Relaxed structures from a DFT study of Rh on Hf's site in HfZrO4 (Cmmm)

They can include metastable forms and reference structures, such as a clean host or a free molecule. Learned potentials proposed many of the starting structures, and made any amorphous part.

A periodic cell (Hf11O48RhZr12, charge -1), relaxed in r2SCAN:
72
Lattice="6.855 -6.8707 0 -6.855 -6.8707 0 0 0 -9.7154" pbc="T T T"
Hf 0.001 -6.872 -9.714
O 0 -12.414 -8.096
Zr 0 -10.344 -8.104
O -3.429 -8.989 -8.093
O 3.43 -8.989 -8.093
O 0.001 -8.198 -8.099
Zr -3.475 -6.873 -8.111
Zr 3.476 -6.872 -8.109
O 0 -5.546 -8.1
O -3.428 -4.756 -8.093
O 3.431 -4.755 -8.093
Zr 0 -3.396 -8.104
O 0 -1.33 -8.096
Hf 0 -13.74 -6.511
O -1.347 -10.312 -6.476
O 1.349 -10.312 -6.477
O -4.773 -6.872 -6.467
O -2.084 -6.872 -6.485
Hf 0 -6.869 -6.488
O 2.086 -6.872 -6.486
O 4.774 -6.872 -6.466
Hf -3.427 -3.436 -6.478
O -1.347 -3.432 -6.477
O 1.349 -3.433 -6.477
Hf 3.428 -3.437 -6.478
O 0.001 -12.417 -4.86
Zr 0.001 -10.322 -4.858
O -3.422 -8.985 -4.858
O 3.423 -8.985 -4.858
O 0.001 -8.196 -4.858
Zr -3.404 -6.873 -4.859
Zr 3.405 -6.872 -4.857
O 0.001 -5.548 -4.858
O -3.422 -4.759 -4.859
O 3.423 -4.759 -4.858
Zr 0.001 -3.421 -4.859
O 0.001 -1.327 -4.858
O -1.347 -10.312 -3.24
O 1.349 -10.312 -3.24
O -4.771 -6.871 -3.249
O -2.085 -6.872 -3.231
Hf 0.002 -6.872 -3.23
O 2.086 -6.872 -3.231
O 4.774 -6.872 -3.249
Hf -3.426 -3.437 -3.238
O -1.347 -3.433 -3.24
O 1.348 -3.433 -3.24
Hf 3.428 -3.437 -3.238
Hf 0.002 -0.002 -3.201
O 0.001 -12.414 -1.62
Zr 0.001 -10.344 -1.611
O -3.428 -8.989 -1.623
O 3.429 -8.989 -1.623
O 0.001 -8.198 -1.617
Zr -3.473 -6.873 -1.605
Zr 3.476 -6.872 -1.604
O 0.001 -5.546 -1.617
O -3.428 -4.755 -1.623
O 3.429 -4.755 -1.623
Zr 0.001 -3.402 -1.611
O 0.001 -1.33 -1.621
O -1.349 -10.296 -0.001
O 1.351 -10.296 0
O -4.789 -6.872 0
O -2.098 -6.873 0
O 2.1 -6.873 0
O 4.79 -6.872 -0.002
Hf -3.427 -3.437 0
O -1.349 -3.448 -0.001
O 1.351 -3.448 0
Hf 3.428 -3.436 0
Rh 0.001 -0.002 0.001

A periodic cell (Hf11O48RhZr12, charge +1, atomic moments summing to 1.9 μB), relaxed in r2SCAN:
72
Lattice="6.855 -6.8707 0 -6.855 -6.8707 0 0 0 -9.7154" pbc="T T T"
O 0.001 -12.459 -8.173
O 0.001 -1.285 -8.172
Zr 0.001 -10.302 -8.109
O -3.439 -8.979 -8.099
O 3.44 -8.98 -8.099
O 0.001 -8.193 -8.099
Zr -3.432 -6.872 -8.081
Zr 3.432 -6.872 -8.08
O 0.001 -5.551 -8.099
O -3.438 -4.765 -8.1
O 3.44 -4.765 -8.099
Zr 0 -3.439 -8.109
O -1.342 -10.334 -6.485
O 1.343 -10.334 -6.485
O -4.784 -6.873 -6.479
O -2.092 -6.872 -6.489
Hf 0 -6.871 -6.478
O 2.093 -6.872 -6.488
O 4.785 -6.872 -6.479
Hf -3.427 -3.437 -6.478
O -1.342 -3.41 -6.485
O 1.342 -3.41 -6.485
Hf 3.429 -3.437 -6.478
Hf 0 0 -6.481
O 0.001 -12.429 -4.858
Zr 0.001 -10.313 -4.858
O -3.411 -8.983 -4.858
O 3.412 -8.983 -4.858
O 0.001 -8.195 -4.858
Zr -3.434 -6.872 -4.858
Zr 3.436 -6.872 -4.856
O 0.001 -5.549 -4.858
O -3.41 -4.761 -4.858
O 3.412 -4.761 -4.858
Zr 0.001 -3.431 -4.858
O 0.001 -1.314 -4.857
O -1.341 -10.334 -3.231
O 1.343 -10.334 -3.231
O -4.783 -6.872 -3.237
O -2.091 -6.872 -3.228
Hf 0.002 -6.872 -3.239
O 2.094 -6.872 -3.227
O 4.786 -6.871 -3.237
Hf -3.427 -3.437 -3.238
O -1.341 -3.41 -3.231
O 1.343 -3.411 -3.231
Hf 3.428 -3.437 -3.238
Hf 0.002 -0.001 -3.232
Zr 0.001 -10.303 -1.608
O -3.439 -8.979 -1.617
O 3.44 -8.979 -1.617
O 0.001 -8.193 -1.617
Zr -3.43 -6.872 -1.636
Zr 3.434 -6.872 -1.634
O 0 -5.551 -1.617
O -3.438 -4.765 -1.617
O 3.44 -4.765 -1.617
Zr 0 -3.441 -1.607
O 0.001 -12.459 -1.543
O 0.001 -1.285 -1.544
O -1.346 -10.293 -0.001
O 1.348 -10.293 0
O -4.902 -6.872 0
O -2.113 -6.872 0
Hf 0.001 -6.871 0
O 2.115 -6.872 -0.001
O 4.904 -6.872 -0.002
O -1.346 -3.451 0
O 1.348 -3.451 0
Hf -3.427 -3.437 -0.001
Hf 3.428 -3.437 0
Rh 0.001 -0.001 0

A periodic cell (Hf11O48RhZr12, charge +3), relaxed in r2SCAN with forces of up to 0.13 eV/Å left:
72
Lattice="6.855 -6.8707 0 -6.855 -6.8707 0 0 0 -9.7154" pbc="T T T"
O 0 -12.476 -8.207
O 0 -1.27 -8.207
Zr 0 -10.278 -8.108
O -3.445 -8.972 -8.103
O 3.446 -8.974 -8.103
O 0.001 -8.191 -8.097
Zr -3.397 -6.871 -8.066
Zr 3.395 -6.872 -8.063
O 0.002 -5.552 -8.097
O -3.445 -4.771 -8.104
O 3.446 -4.771 -8.104
Zr 0 -3.463 -8.108
O -1.343 -10.341 -6.488
O 1.341 -10.345 -6.49
O -4.79 -6.872 -6.495
O -2.093 -6.872 -6.479
Hf -0.002 -6.87 -6.469
O 2.092 -6.872 -6.474
O 4.791 -6.872 -6.494
Hf -3.427 -3.437 -6.477
O -1.343 -3.403 -6.488
O 1.341 -3.4 -6.49
Hf 3.428 -3.438 -6.477
Hf 0.001 -0.001 -6.461
O 0.001 -12.432 -4.858
Zr 0.001 -10.307 -4.857
O -3.408 -8.981 -4.857
O 3.41 -8.981 -4.859
O 0.001 -8.197 -4.859
Zr -3.454 -6.871 -4.86
Zr 3.456 -6.872 -4.854
O 0.001 -5.548 -4.858
O -3.408 -4.763 -4.857
O 3.41 -4.763 -4.859
Zr 0.001 -3.439 -4.858
O 0.001 -1.314 -4.857
Hf 0.001 -0.002 -3.253
O -1.34 -10.345 -3.226
O 1.344 -10.341 -3.228
O -4.789 -6.872 -3.222
O -2.091 -6.872 -3.241
Hf 0.003 -6.872 -3.248
O 2.095 -6.872 -3.237
O 4.791 -6.871 -3.22
Hf -3.426 -3.438 -3.239
O -1.34 -3.4 -3.227
O 1.345 -3.404 -3.229
Hf 3.429 -3.437 -3.239
Zr -3.395 -6.872 -1.651
Zr 0.001 -10.277 -1.608
O -3.444 -8.974 -1.613
O 3.446 -8.972 -1.612
O 0.001 -8.191 -1.619
Zr 3.399 -6.872 -1.648
O 0 -5.553 -1.619
O -3.444 -4.771 -1.612
O 3.446 -4.772 -1.612
Zr 0.001 -3.465 -1.608
O 0.001 -12.473 -1.512
O 0.001 -1.271 -1.512
O -1.346 -10.297 0
O 1.347 -10.297 -0.001
O -4.947 -6.875 0
O -2.11 -6.872 -0.001
Hf 0.001 -6.87 0
O 2.112 -6.872 0
O 4.949 -6.873 -0.001
Hf -3.427 -3.437 -0.001
O -1.345 -3.446 -0.001
O 1.347 -3.447 0
Hf 3.428 -3.437 0
Rh 0.002 -0.002 -0.003

A periodic cell (Hf11O48RhZr12, charge -3, atomic moments summing to 2 μB), relaxed in r2SCAN with forces of up to 0.21 eV/Å left:
72
Lattice="6.855 -6.8707 0 -6.855 -6.8707 0 0 0 -9.7154" pbc="T T T"
O -4.678 -6.872 -9.713
O 1.357 -3.469 -9.714
Zr 0 -10.333 -8.097
O -3.441 -8.995 -8.092
O 3.444 -8.994 -8.092
O 0 -8.182 -8.091
Zr -3.472 -6.872 -8.123
Zr 3.479 -6.872 -8.122
O 0 -5.562 -8.092
O 3.444 -4.75 -8.092
O -3.441 -4.75 -8.092
Zr 0 -3.411 -8.092
O 0 -12.289 -7.883
O 0 -1.456 -7.88
O -1.362 -10.232 -6.455
O 1.364 -10.232 -6.456
O -4.758 -6.87 -6.462
O -2.075 -6.872 -6.467
Hf 0.002 -6.873 -6.48
O 2.078 -6.872 -6.469
O 4.76 -6.87 -6.461
O -1.364 -3.514 -6.456
O 1.366 -3.514 -6.456
Hf -3.427 -3.437 -6.474
Hf 3.428 -3.436 -6.475
Hf 0.003 -0.002 -6.521
O 0.001 -12.397 -4.858
Zr 0.001 -10.334 -4.858
O -3.464 -8.985 -4.858
O 3.466 -8.985 -4.859
O 0.001 -8.19 -4.858
Zr -3.407 -6.872 -4.858
Zr 3.409 -6.872 -4.859
O 0.001 -5.554 -4.858
O -3.464 -4.759 -4.858
O 3.466 -4.759 -4.858
Zr 0.001 -3.41 -4.859
O 0.001 -1.347 -4.858
O -1.364 -10.23 -3.26
O 1.366 -10.23 -3.26
O -4.758 -6.874 -3.255
O 4.759 -6.874 -3.254
O -1.362 -3.512 -3.26
O 1.364 -3.512 -3.261
O -2.077 -6.872 -3.247
Hf 0 -6.871 -3.236
O 2.077 -6.872 -3.249
Hf -3.426 -3.436 -3.242
Hf 3.429 -3.437 -3.242
Hf -0.001 -0.002 -3.195
O 0.002 -12.289 -1.835
O 0.002 -1.454 -1.832
Zr 0.002 -10.334 -1.624
O -3.443 -8.994 -1.624
O 3.442 -8.994 -1.624
O 0.002 -8.182 -1.625
Zr -3.477 -6.872 -1.593
Zr 3.473 -6.872 -1.594
O 0.002 -5.562 -1.625
O -3.442 -4.75 -1.624
O 3.442 -4.749 -1.624
Zr 0.002 -3.41 -1.62
O -1.355 -10.275 -0.002
O 1.357 -10.275 0
O -2.063 -6.872 -0.001
Hf 0.001 -6.872 0
O 2.065 -6.872 0.001
O 4.68 -6.872 -0.003
O -1.355 -3.469 0
Hf -3.426 -3.437 0
Hf 3.428 -3.436 0
Rh 0.001 -0.002 0.001

A periodic cell (Hf11O48RhZr12, charge -2, atomic moments summing to 1 μB), relaxed in r2SCAN:
72
Lattice="6.855 -6.8707 0 -6.855 -6.8707 0 0 0 -9.7154" pbc="T T T"
O -1.352 -3.457 -9.713
O 1.354 -3.457 -9.712
O 0 -12.398 -8.053
Zr 0 -10.362 -8.105
O -3.443 -8.995 -8.087
O 3.445 -8.995 -8.087
O 0 -8.205 -8.101
Zr -3.479 -6.877 -8.113
Zr 3.482 -6.877 -8.113
O 0 -5.575 -8.093
O -3.437 -4.758 -8.1
O 3.439 -4.758 -8.1
Zr 0 -3.427 -8.091
O 0 -1.464 -7.863
O -1.352 -10.295 -6.477
O 1.354 -10.295 -6.478
O -4.763 -6.852 -6.463
O -2.083 -6.875 -6.482
Hf 0.001 -6.885 -6.487
O 2.086 -6.876 -6.483
O 4.765 -6.852 -6.463
Hf -3.424 -3.45 -6.477
O -1.362 -3.52 -6.451
O 1.364 -3.52 -6.451
Hf 3.425 -3.45 -6.477
Hf 0.001 -0.007 -6.51
O 0.001 -12.402 -4.859
Zr 0.001 -10.324 -4.859
O -3.447 -8.985 -4.871
O 3.45 -8.985 -4.871
O 0.001 -8.189 -4.859
Zr -3.402 -6.872 -4.858
Zr 3.403 -6.872 -4.859
O 0.001 -5.555 -4.857
Zr 0.001 -3.42 -4.858
O 0.001 -1.342 -4.857
O -3.448 -4.759 -4.845
O 3.449 -4.759 -4.846
O -1.362 -10.224 -3.265
O 1.364 -10.224 -3.265
O -4.763 -6.892 -3.253
O 4.764 -6.892 -3.253
Hf 0 -13.737 -3.206
Hf -3.423 -10.294 -3.24
Hf 3.426 -10.294 -3.24
O -2.084 -6.868 -3.233
Hf 0.001 -6.859 -3.229
O 2.085 -6.869 -3.234
O -1.352 -3.449 -3.238
O 1.353 -3.449 -3.239
O 0.001 -12.28 -1.853
O 0.001 -1.347 -1.663
Zr 0.001 -10.317 -1.624
O -3.438 -8.986 -1.616
O 3.438 -8.986 -1.616
O 0.001 -8.169 -1.623
Zr -3.481 -6.867 -1.602
Zr 3.481 -6.867 -1.603
O 0.001 -5.539 -1.615
O -3.443 -4.749 -1.629
O 3.444 -4.749 -1.629
Zr 0.002 -3.382 -1.61
O -1.352 -10.287 -0.004
O 1.354 -10.287 -0.003
O -4.758 -6.872 0.001
O -2.093 -6.872 -0.001
Hf 0.001 -6.872 0
O 2.094 -6.872 0
O 4.76 -6.872 -0.002
Hf -3.427 -3.436 0
Hf 3.428 -3.436 0
Rh 0.001 -0.001 0

A periodic cell (Hf11O48RhZr12, atomic moments summing to 1 μB), relaxed in r2SCAN with forces of up to 0.14 eV/Å left:
72
Lattice="6.855 -6.8707 0 -6.855 -6.8707 0 0 0 -9.7154" pbc="T T T"
O 0 -12.435 -8.139
Zr 0.001 -10.326 -8.108
O -3.439 -8.983 -8.097
O 3.441 -8.983 -8.097
O 0.001 -8.196 -8.1
Zr -3.457 -6.872 -8.094
Zr 3.457 -6.872 -8.093
O 0.001 -5.548 -8.099
O -3.439 -4.761 -8.097
O 3.44 -4.762 -8.097
Zr 0.001 -3.419 -8.108
O 0 -1.309 -8.142
O -1.345 -10.323 -6.481
O 1.346 -10.322 -6.481
O -4.778 -6.873 -6.468
O -2.089 -6.872 -6.491
Hf 0 -6.872 -6.483
O 2.091 -6.872 -6.491
O 4.779 -6.873 -6.468
Hf -3.427 -3.436 -6.478
O -1.345 -3.42 -6.481
O 1.346 -3.421 -6.48
Hf 3.428 -3.437 -6.478
Hf 0 0 -6.503
O 0.001 -12.424 -4.859
Zr 0.001 -10.319 -4.858
O -3.415 -8.985 -4.858
O 3.416 -8.985 -4.858
O 0.001 -8.195 -4.858
Zr -3.414 -6.872 -4.858
Zr 3.416 -6.872 -4.857
O 0.001 -5.549 -4.859
O -3.415 -4.759 -4.859
O 3.416 -4.759 -4.858
Zr 0.001 -3.425 -4.858
O 0.001 -1.319 -4.857
O -1.344 -10.323 -3.235
O 1.346 -10.323 -3.235
O -4.778 -6.871 -3.249
O -2.089 -6.872 -3.225
Hf 0.001 -6.872 -3.233
O 2.091 -6.872 -3.225
O 4.779 -6.871 -3.248
Hf -3.427 -3.437 -3.238
O -1.345 -3.421 -3.235
O 1.346 -3.421 -3.235
Hf 3.428 -3.437 -3.237
Hf 0.001 -0.002 -3.212
O 0.001 -12.435 -1.574
Zr 0.001 -10.325 -1.608
O -3.439 -8.983 -1.619
O 3.44 -8.983 -1.619
O 0.001 -8.196 -1.617
Zr -3.456 -6.872 -1.623
Zr 3.459 -6.872 -1.622
O 0.001 -5.548 -1.617
O -3.439 -4.762 -1.619
O 3.44 -4.762 -1.619
Zr 0.001 -3.419 -1.608
O 0.001 -1.31 -1.577
O -1.349 -10.295 0
O 1.351 -10.295 0
O -4.864 -6.872 -0.001
O -2.113 -6.872 -0.001
Hf 0.001 -6.872 0
O 2.115 -6.872 0
O 4.866 -6.872 0
Hf -3.427 -3.437 -0.001
O -1.349 -3.449 0
O 1.351 -3.449 0
Hf 3.428 -3.437 0
Rh 0.001 -0.001 0

A periodic cell (Hf11O48RhZr12, charge +2, atomic moments summing to 2.8 μB), relaxed in r2SCAN with forces of up to 0.19 eV/Å left:
72
Lattice="6.855 -6.8707 0 -6.855 -6.8707 0 0 0 -9.7154" pbc="T T T"
O 0 -12.475 -8.245
O 0 -1.269 -8.245
Zr 0.001 -10.251 -8.106
O -3.425 -8.979 -8.099
O 3.427 -8.979 -8.099
O 0 -8.189 -8.096
Zr -3.415 -6.872 -8.079
Zr 3.418 -6.872 -8.08
O 0 -5.555 -8.096
O -3.425 -4.765 -8.099
O 3.427 -4.765 -8.099
Zr 0.001 -3.493 -8.106
O -1.335 -10.356 -6.49
O 1.336 -10.356 -6.49
O -4.799 -6.872 -6.495
O -2.087 -6.872 -6.477
Hf 0.001 -6.872 -6.465
O 2.09 -6.872 -6.476
O 4.8 -6.872 -6.493
Hf -3.427 -3.437 -6.479
O -1.335 -3.388 -6.49
O 1.336 -3.388 -6.49
Hf 3.428 -3.436 -6.479
Hf 0.001 -0.002 -6.462
O 0.001 -12.445 -4.858
Zr 0.001 -10.306 -4.858
O -3.407 -8.982 -4.858
O 3.409 -8.982 -4.858
O 0.001 -8.2 -4.858
Zr -3.433 -6.872 -4.859
Zr 3.434 -6.872 -4.857
O 0.001 -5.545 -4.858
O -3.408 -4.763 -4.858
O 3.409 -4.763 -4.858
Zr 0.001 -3.438 -4.858
O 0.001 -1.3 -4.858
Hf 0.001 -6.872 -3.251
Hf 0 -0.002 -3.255
O -1.334 -10.356 -3.226
O 1.337 -10.356 -3.226
O -4.798 -6.872 -3.223
O -2.088 -6.872 -3.24
O 2.089 -6.872 -3.239
O 4.8 -6.872 -3.221
Hf -3.426 -3.436 -3.238
O -1.334 -3.388 -3.226
O 1.337 -3.388 -3.227
Hf 3.429 -3.437 -3.238
Zr 0.001 -10.251 -1.609
O -3.426 -8.979 -1.617
O 3.426 -8.979 -1.617
O 0.001 -8.189 -1.62
Zr -3.416 -6.872 -1.636
Zr 3.416 -6.872 -1.637
O 0.001 -5.555 -1.62
O -3.426 -4.765 -1.617
O 3.427 -4.765 -1.617
Zr 0.001 -3.493 -1.61
O 0.002 -12.476 -1.471
O 0.002 -1.269 -1.471
O -1.341 -10.303 -0.001
O 1.343 -10.303 0.001
O -4.872 -6.872 0
O -2.101 -6.872 0
Hf 0.001 -6.872 0
O 2.103 -6.872 0
O 4.873 -6.872 -0.001
Hf -3.427 -3.436 0
O -1.341 -3.441 -0.001
O 1.342 -3.441 0
Hf 3.428 -3.437 0
Rh 0.001 -0.001 0

A periodic cell (Hf11O48RhZr12, charge -5), relaxed in r2SCAN with forces of up to 0.25 eV/Å left:
72
Lattice="6.855 -6.8707 0 -6.855 -6.8707 0 0 0 -9.7154" pbc="T T T"
Hf -3.431 -10.251 -9.714
O 1.367 -10.23 -9.7
O -4.721 -6.932 -9.705
O 1.345 -3.451 -9.704
O -1.356 -3.448 -9.699
O -1.398 -10.093 -9.649
O 4.702 -6.928 -9.492
Zr -0.01 -10.368 -8.108
O -3.493 -8.993 -8.054
O 3.41 -9.009 -8.052
O 0.027 -8.192 -8.061
Zr -3.541 -6.876 -8.146
Zr 3.327 -6.89 -8.095
O 0 -5.584 -8.114
O -3.461 -4.752 -8.119
O 3.414 -4.75 -8.117
Zr 0.006 -3.406 -8.093
O 0.014 -12.31 -7.893
O 0.007 -1.494 -7.799
O -1.369 -10.261 -6.465
O 1.357 -10.256 -6.452
O -2.097 -6.868 -6.513
Hf -0.05 -6.851 -6.477
Hf 6.804 -6.877 -6.521
O 4.713 -6.843 -6.465
O -1.379 -3.577 -6.46
Hf -3.436 -3.484 -6.468
Hf 3.426 -3.475 -6.478
O -4.77 -6.852 -6.447
O 2.021 -6.867 -6.436
O 1.362 -3.566 -6.439
Zr 0.01 -10.343 -4.852
O -3.416 -9.009 -4.885
O 3.464 -8.999 -4.894
O -0.059 -8.202 -4.868
Zr -3.384 -6.883 -4.859
O -0.024 -1.363 -4.861
O 0.005 -12.399 -4.841
Zr 3.369 -6.872 -4.833
O -0.029 -5.579 -4.838
O -3.482 -4.765 -4.824
O 3.456 -4.765 -4.849
Zr -0.017 -3.394 -4.85
O -4.724 -7.051 -3.351
O 4.772 -6.949 -3.384
O 1.37 -10.123 -3.301
O 1.364 -3.584 -3.298
O -1.379 -3.546 -3.271
O -1.371 -10.349 -3.244
Hf 3.414 -10.249 -3.232
O -2.085 -6.867 -3.222
Hf 0.015 -6.916 -3.213
O 2.098 -6.872 -3.213
Hf 3.401 -3.412 -3.24
Hf -0.006 -13.723 -3.126
O 0.814 -12.265 -1.954
O 0.101 -1.583 -1.961
Zr -0.034 -10.472 -1.603
O -3.456 -8.97 -1.641
O 3.519 -8.95 -1.611
O -0.026 -8.24 -1.626
Zr -3.614 -6.812 -1.609
Zr 3.705 -6.778 -1.566
O -0.005 -5.609 -1.612
O -3.394 -4.709 -1.618
O 3.35 -4.708 -1.612
Zr -0.004 -3.458 -1.615
Rh -0.636 -12.919 -0.713
Hf 3.422 -10.262 -0.004
Hf -0.024 -6.953 -0.018
O -2.102 -6.877 -0.017
O 2.07 -6.89 -0.034

A periodic cell (Hf11O48RhZr12, charge -4, atomic moments summing to 1 μB), relaxed in r2SCAN with forces of up to 0.22 eV/Å left:
72
Lattice="6.855 -6.8707 0 -6.855 -6.8707 0 0 0 -9.7154" pbc="T T T"
Hf -3.44 -10.277 -9.711
O -1.37 -10.287 -9.696
O 1.364 -10.257 -9.707
Hf 3.431 -10.284 -9.711
O -1.353 -3.449 -9.7
O 4.669 -7.002 -9.483
Zr 0.007 -10.355 -8.091
O -3.452 -9.005 -8.071
O 3.383 -9.024 -8.051
O -0.001 -8.189 -8.083
Zr -3.544 -6.883 -8.145
Zr 3.304 -6.899 -8.082
O 0.01 -5.575 -8.101
O -3.45 -4.761 -8.111
O 3.401 -4.762 -8.109
Zr 0.012 -3.404 -8.095
O 0.008 -12.301 -7.913
O 0.015 -1.49 -7.823
Hf 6.801 -6.868 -6.563
O -1.361 -10.259 -6.465
O -4.774 -6.861 -6.451
O -2.097 -6.868 -6.508
Hf -0.057 -6.861 -6.478
O 4.709 -6.848 -6.466
O -1.37 -3.56 -6.457
Hf -3.429 -3.485 -6.464
Hf 3.433 -3.477 -6.474
O 1.358 -10.257 -6.444
O 2.01 -6.889 -6.424
O 1.37 -3.544 -6.441
O 0.003 -12.389 -4.87
Zr 0.006 -10.32 -4.851
O -3.392 -9.016 -4.877
O 3.465 -9.001 -4.89
O -0.065 -8.192 -4.856
Zr -3.385 -6.892 -4.863
Zr -0.004 -3.409 -4.864
O -0.008 -1.355 -4.867
Zr 3.371 -6.878 -4.836
O -0.01 -5.561 -4.835
O -3.473 -4.772 -4.818
O 3.435 -4.764 -4.838
O 4.775 -6.928 -3.377
O 1.377 -10.111 -3.3
O -4.73 -7.079 -3.343
O -1.36 -3.481 -3.262
O 1.355 -3.477 -3.251
Hf 0.008 -13.73 -3.242
O -1.355 -10.359 -3.223
Hf -3.437 -10.288 -3.233
Hf 3.422 -10.261 -3.238
O -2.08 -6.863 -3.228
Hf 0.014 -6.887 -3.204
O 2.099 -6.877 -3.2
O 0.736 -12.268 -1.998
O -0.016 -1.402 -1.788
Zr 0.017 -10.435 -1.618
O -3.425 -8.984 -1.622
O 3.503 -8.968 -1.609
O -0.017 -8.228 -1.617
Zr -3.586 -6.829 -1.611
Zr 3.668 -6.824 -1.566
O -0.018 -5.557 -1.616
O -3.408 -4.721 -1.628
O 3.394 -4.734 -1.611
Zr -0.017 -3.365 -1.621
Rh -0.633 -13.074 -0.709
O -4.716 -6.918 0
O -2.101 -6.874 -0.019
Hf -0.028 -6.899 -0.018
O 2.061 -6.88 -0.039
O 1.345 -3.441 -0.01

A periodic cell (Hf11O48RhZr12, charge -4, atomic moments summing to 1 μB), relaxed in r2SCAN with forces of up to 0.17 eV/Å left:
72
Lattice="6.855 -6.8707 0 -6.855 -6.8707 0 0 0 -9.7154" pbc="T T T"
Rh -0.019 -12.593 -9.707
Hf -3.453 -10.252 -9.714
Hf 3.412 -10.251 -9.711
O -2.098 -6.881 -9.709
Hf -0.017 -6.924 -9.714
O 4.687 -6.755 -9.712
O -1.369 -3.479 -9.712
O 1.329 -3.474 -9.714
Zr -0.02 -10.374 -8.162
O -3.534 -8.962 -8.071
O 3.499 -8.961 -8.07
O -0.019 -8.193 -8.073
Zr -3.521 -6.848 -8.123
Zr 3.477 -6.848 -8.128
O -0.014 -5.588 -8.102
O -3.495 -4.722 -8.099
O 3.449 -4.723 -8.101
Zr -0.021 -3.422 -8.095
O -0.023 -1.485 -7.887
O 0.014 -12.308 -7.664
Hf -3.436 -10.291 -6.476
Hf 3.391 -10.29 -6.473
O -1.388 -10.232 -6.461
O 1.348 -10.217 -6.457
O -2.099 -6.851 -6.479
Hf -0.02 -6.913 -6.488
O 2.061 -6.854 -6.483
Hf -0.02 -0.116 -6.487
O -4.767 -6.903 -6.44
O 4.732 -6.887 -6.449
O -1.387 -3.555 -6.449
O 1.346 -3.552 -6.45
O -0.019 -12.444 -4.856
Zr -0.018 -10.395 -4.856
O -3.478 -8.976 -4.854
O 3.44 -8.973 -4.855
O -0.019 -8.212 -4.855
Zr -3.415 -6.859 -4.856
Zr 3.375 -6.857 -4.856
O -0.016 -5.595 -4.856
O -3.488 -4.751 -4.857
O 3.445 -4.749 -4.857
Zr -0.019 -3.508 -4.852
O -0.02 -1.428 -4.856
O -1.388 -10.224 -3.255
O -4.77 -6.889 -3.262
O 4.729 -6.895 -3.272
O -1.389 -3.56 -3.261
O 1.348 -3.553 -3.259
Hf -3.433 -10.293 -3.236
Hf 3.394 -10.294 -3.239
O 1.348 -10.233 -3.249
O -2.099 -6.851 -3.232
Hf -0.019 -6.913 -3.223
O 2.062 -6.851 -3.23
Hf -0.016 -0.113 -3.227
O -0.047 -12.314 -2.036
O -0.031 -1.489 -1.831
Zr -0.021 -10.375 -1.55
O -3.534 -8.961 -1.641
O 3.5 -8.962 -1.641
O -0.022 -8.194 -1.639
Zr -3.51 -6.849 -1.585
Zr 3.486 -6.848 -1.587
O -0.02 -5.589 -1.61
O -3.492 -4.722 -1.608
O 3.454 -4.722 -1.61
Zr -0.02 -3.426 -1.615
O -1.453 -9.985 0.001
O 1.413 -9.986 0.001
O 2.063 -6.888 -0.002
O -4.718 -6.767 0
